- AsP (C2), 2D sheet, layer count 1: PBE+D3(BJ) electron affinity 3.92 eV
- SnSeTe (P3m1), sheet, 4 layers: PBEsol+D3(BJ) (remark: doubtful) work function 4.90 eV
- CuZr2, (001) thin film, thickness ~11 Å, Ti replacing the outermost Zr atoms: r2SCAN magnetic moment 0.59 μB/atom
- rock-salt ZnO(001) surface, d_slab = 6.5 Å: PBE ionization potential 5.15 eV [experimental value: ZnO (P63mc): ionisation energy = 7.3 eV (n-type, depends on adsorbed gases)]
- Be3Zn3S4Se2(010) surface (Cm), d_slab = 5.6 Å: SevenNet-0 (machine-learned potential) surface energy 0.41 J/m2
- Al(110) surface (Fm-3m), d_slab = 14.2 Å: r2SCAN work function 4.15 eV [experimental value: work function = 4.45 eV (single crystal, (110) face, photoemission)]
- Ba2ZrNbO6 (P4/mmm): r2SCAN density of states within about 0.4 eV of the Fermi level 0.207 states/eV per atom
- AgNO2 (Imm2), 2D sheet, 3 layers thick: r2SCAN+D3(BJ) cleavage energy 0.62 J/m2
- ordered Zr0.5Hf0.5Se2 (I-4m2): PBEsol volume 25.3 Å³/atom
- B2Nb2S7O (Cm): MACE-MPA-0 (machine-learned potential) transverse speed of sound in a polycrystal 2.723 km/s, elastic Debye temperature 349.5 K
- Si3GeSn2(010) surface (Imm2), H-capped slab of thickness 8.3 Å: PBE (remark: doubtful: it includes the strain energy of another functional's geometry) surface energy relative to the bulk and H2 molecules 0.254 J/m²
- BeZn2S3(11-20) surface (P3m1), d_slab = 7.3 Å: r2SCAN calculated smallest direct gap 3.559 eV
- In3PAs2(11-20) surface (P3m1), d_slab = 4.3 Å: PBEsol calculated smallest direct gap 1.663 eV [experimental value: bulk In3PAs2 (alloy, F-43m): band gap = 0.7 eV (0 K, transmission edge and photoluminescence)]
- Hg5S2Se2Te (Imm2): PET-OMat-S (machine-learned potential) bulk modulus 42 GPa
- ZrNbCN(11-20) surface (P3m1), d_slab = 4.7 Å: PBEsol mean distance to the nearest neighbour 2.064 Å, distance between the film's outermost nuclei 3.094 Å, shortest distance between two atoms 2.005 Å
- Re4As6S3 (R3m), vanadium-on-rhenium substitution (next to 3 As, 3 Re and 3 S), 1 out of 8: PBE (remark: doubtful: it includes the strain energy of another functional's geometry) substitution energy -0.21 eV